Computed values

We ran r²SCAN on W2C in Pbcn and found that its density of states within about 0.4 eV of the Fermi level is 0.457 states/eV per atom.
When InSnTe2 in P4/mmm, no. 123 is calculated with r²SCAN, the density of states within about 0.2 eV of the Fermi level is 0.392 states/eV per atom and the mean Fermi velocity is 6.333 10⁵ m/s.
When KCdSb in P4/nmm, no. 129 (biaxially strained by +1% in the (001) plane) is calculated with WC, the energy relative to the unstrained cell is 1.060 meV/atom and the mean in-plane stress, positive in tension is 0.564 GPa.
We ran r2SCAN+rVV10 on Sr2TiRuO6 in P4/mmm, no. 123 (remark: doubtful) and found that its magnetic moment is 0.2 μB per atom.
When Mn6ZnSn6 in P6/mmm is calculated with GGA-PBE, the magnetic moment is 1.1 μB per atom.
We ran GGA-PBE on tantalum(IV) carbide (TaC) in P3m1, no. 156 (at a pressure of 4.5 GPa) and found that its density of states within about 0.2 eV of the Fermi level is 0.456 states/eV per atom.
When Ti2NbCN2 in Amm2, no. 38 (biaxially strained by -1% in the (100) plane) is calculated with PET-OMAD-S (machine-learned potential), the volume is 10 Å³ per atom.
We ran DFT-LDA on TaNb3Si3Ge in Pm, no. 6 and found that its density of states within about 0.2 eV of the Fermi level is 0.406 states/eV per atom.
We ran r²SCAN on SnSi4C in P3m1, no. 156 (biaxially strained by +1.6% in the (0001) plane) and found that its density of states within about 0.2 eV of the Fermi level is 0.141 states/eV per atom, its energy relative to the unstrained cell is 4.541 meV/atom and its mean in-plane stress, positive in tension is 2.547 GPa.
We ran GGA-PBEsol on disodium carbonate (Na2CO3) in C2/m, no. 12 and found that its volume is 11 Å³ per atom. In experiments on it, the volume is 11.52 Å³/atom (diffraction).
When ordered Zr0.5Ti0.5Si in P21/m, no. 11 (biaxially strained by -4.5% in the (100) plane) is calculated with GGA-PBEsol, the lattice constant a is 5.274 Å, the lattice constant b is 3.531 Å, the lattice constant c is 6.432 Å, the density is 5.416 g/cm³, the mean distance to the nearest neighbour is 2.465 Å and the shortest distance from Si to its first shell of neighbours is 2.361 Å.
We ran PET-OMAD-S (machine-learned potential) on ScTaInC in P63mc, no. 186 (biaxially strained by -1.6% in the (0001) plane) and found that its volume is 16 Å³ per atom.
When Pb2SbNbO6 in Amm2, no. 38 is calculated with r²SCAN, the hole mass (harmonic mean over directions) is 0.393 m_e.
When zincblende gallium(III) antimonide in F-43m, no. 216 (biaxially strained by +1% in the (001) plane) is calculated with GGA-PBEsol, the energy relative to the unstrained cell is 1.157 meV/atom and the mean in-plane stress, positive in tension is 0.748 GPa.
We ran DFT-LDA on ZrV2SSe5 in P3m1, no. 156 (biaxially strained by -2.4% in the (0001) plane) and found that its density of states within about 0.2 eV of the Fermi level is 0.620 states/eV per atom, its spin polarisation near the Fermi level is -0.42 % and its largest spin moment on one atom is 0.429 μB.
We ran GGA-PBE on wurtzite zinc monosulfide in P63mc, no. 186 (biaxially strained by +1% in the (0001) plane) and found that its lattice constant a is 3.885 Å, its lattice constant c is 6.272 Å, its density is 3.948 g/cm³, its mean distance to the nearest neighbour is 2.366 Å, its shortest distance from S to its first shell of neighbours is 2.366 Å and its longest distance from S to its first shell of neighbours is 2.371 Å. Measurements on unstrained ZnS (wurtzite 2H, P63mc) find a density of 4.09 g/cm³ (X-ray density). Measurements on unstrained ZnS (wurtzite, P63mc) find a = 3.82, c = 6.238 Å.